DFT results

PBEsol predicts that Rb2AgYCl6 in Fm-3m (on the lattice of Rb2AgSbCl6) has a harmonic mean of the directional hole effective masses of 0.822 m_0.
PBEsol gives B1 indium(III) nitride (uniaxial strain ε = -0.75% along [001]) (remark: without LO-TO splitting) a highest optical phonon frequency at Γ of 305 cm^-1. In the lab, InN (F-43m) shows a highest zone-centre phonon of 457 cm⁻¹ (film, Raman scattering).
SevenNet-l3i5 (machine-learned potential) gives Li2MnO2 in P-3m1 (+1% uniaxial strain along [0001]) (remark: without LO-TO splitting) a highest optical phonon frequency at Γ of 541 cm^-1.
PBEsol predicts that face-centered cubic titanium has a ρ of 4.771 g/cm3, a nearest-neighbor distance averaged over all atoms of 2.867 Å, a lattice parameter a of 4.054 Å and a min. NN distance for Ti of 2.867 Å. In the lab, Ti (P63/mmc) shows a density of 4.5 g/cm³ (wire). In the lab, Ti (fcc, Fm-3m) shows a = 4.02 Å (film, nanostructure, nanocrystalline, initial growth stage, ion-beam sputtered).
r2SCAN+D3(BJ) predicts that Mo4Se3Te5 in Pm (at 8 GPa) has a lattice parameter a of 6.047 Å, a lattice constant b of 3.341 Å, a unit cell dimension c of 12.54 Å, a ρ of 8.268 g/cm3, a nearest-neighbor distance averaged over all atoms of 2.607 Å and a d_min(Se–first shell) of 2.500 Å.
PBE predicts that MgFeO2 in Pmmm (+1% biaxial strain in the (001) plane, other dimensions held) has a maximum local spin moment of 3.280 μ_B, an E_strain of 2.093 meV per atom and a mean in-plane stress (negative in compression) of 3.404 GPa.
PBE predicts that Ag₃In₈Ni in C2 (uniaxial strain ε = +1% along [001]) has a calculated Eg of 0.00 eV.
PBE gives ZrSi2-type hafnium disilicide a DOS within ~0.2 eV of EF of 0.237 states/eV per atom.
HSE06@PBE gives demicheleite-(Cl) (BiSCl) in Pnma (+1.5% uniaxial strain along [001]) a calculated smallest direct gap of 2.558 eV. When unstrained BiSCl (Pnma) is measured, the band gap is 1.89 eV (experimental value quoted from Springer Materials).
r2SCAN gives HfN₃TiV in P3m1 (at 4 GPa) a DOS within ~0.2 eV of EF of 0.474 states/eV per atom.
PBEsol gives Mg₂O₅Zn₃ in Imm2 (-3% isotropic strain within the (010) plane) a harmonic mean of the directional hole effective masses of 1.280 m_0, an E_strain of 14.57 meV per atom and a mean in-plane stress (negative in compression) of -6.222 GPa.
PET-OMat-S (machine-learned potential) gives Mo₅N₈W₃ in Pmm2 (ordered Pmm2 structure with 31% unlike-atom pairs) a configurational energy (Pm ordering taken as zero) of -45.81 meV per atom.
EAM (force field) predicts that NiCo2PtAl2 in P-4m2 (remark: doubtful: it relaxed to a cell whose proportions differ from the given one's by over 8%; without LO-TO splitting) has a highest optical phonon frequency at Γ of 371 cm^-1.
PBEsol predicts that NiPt in R-3m (uniaxial strain ε = +2.4% along [0001]) has a net magnetization of 0.51 Bohr magnetons per atom. Experimentally, unstrained NiPt (disordered, Fm-3m) has a saturation moment per atom of 0.25 μB (disordered, vibrating sample magnetometer).
PBEsol predicts that Co₂InSb in P2₁ (remark: doubtful) has a DOS within ~0.2 eV of EF of 0.999 states/eV per atom.
r2SCAN predicts that GeSi₂ in P3m1 has an atomic volume of 20.9 Å^3/atom.
PBEsol gives AsLi₂PPb in P4mm a lattice parameter a of 3.843 Å, a unit cell dimension c of 7.098 Å, a ρ of 5.179 g/cm3 and a nearest-neighbor distance averaged over all atoms of 2.600 Å.
PBEsol gives BiCo₂CuO₄ in C2/m (at 5 GPa) (remark: doubtful) a DOS within ~0.2 eV of EF of 0.340 states/eV per atom.
HSE06@PBE predicts that O₅SnW in Pm (uniaxial strain ε = -3.6% along [001]) has a calculated Eg of 2.43 eV.
rVV10 gives MnS₃Sb in R-3 (-0.8% isotropic strain within the (0001) plane) a harmonic mean of the directional hole effective masses of 1.183 m_0, a maximum local spin moment of 2.494 μ_B, an E_strain of 1.166 meV per atom and a mean in-plane stress (negative in compression) of -1.127 GPa.
PBEsol gives CdZnS2 in R-3m an atomic volume of 17.6 Å^3/atom.
LDA predicts that Si₄Ta₃Zr in Pmm2 has a DOS within ~0.2 eV of EF of 0.455 states/eV per atom.
SevenNet-0+D3(BJ) (machine-learned potential) predicts that BaSrZr2O6 in Fm-3m has an E_form of -3.33 eV atom⁻¹.
MACE-MPA-0 (machine-learned potential) predicts that SnSiN2O in Cc has an isotropic shear modulus μ (Hill approximation) of 44.12 GPa, a Hill Young's modulus EH of 109.5 GPa, a Poisson's ratio (Voigt–Reuss–Hill average) of 0.240, a longitudinal wave velocity of the polycrystalline aggregate of 5.599 km/s, a transverse wave speed cT in a polycrystalline solid of 3.273 km/s and a Debye temperature (elastic) of 434.4 K.